DFT results

compound & symmetry & system & method & remark & result & measured \\
\hline
indium titanium oxide (In$_{2}$TiO$_{5}$) & #63 & neutral interstitial O, 48 atoms per supercell & LDA & - & calculated largest gap near E$_{F}$ 2.366 eV; calculated HOMO-LUMO gap 2.366 eV & - \\
MgZn2S3 & I-4m2 & neutral Zn-on-Mg antisite, 30-atom cell & HSE06@PBE & - & calculated largest gap near E$_{F}$ 3.495 eV; calculated HOMO-LUMO gap 3.495 eV & - \\
clinopyroxene MgGeO$_{3}$ & - & Mo substitutional on Mg (site 2 of 2), 12.5% Mo substitution & HSE06 & doubtful: the moment doesn't fit the electron count, so bands are partly filled on this k-mesh & calculated largest gap near E$_{F}$ 1.887 eV; calculated HOMO-LUMO gap 0.000 eV; net spin magnetic moment per cell 2.25 μ_B; largest on-site spin moment 1.910 μ_B & undoped MgGeO3 (Pbca): optical gap = 5.68 eV (polycrystal, 295 K, diffuse reflectance) \\
Zn5S2Se3 & Cm & P substituting for Se (site 2 of 3), 1 in 9 & PBEsol & - & calculated largest gap near E$_{F}$ 1.228 eV; calculated HOMO-LUMO gap 0.000 eV & ZnS0.4Se0.6 (alloy, F-43m): band gap = 2.83 eV (film, optical transmittance) \\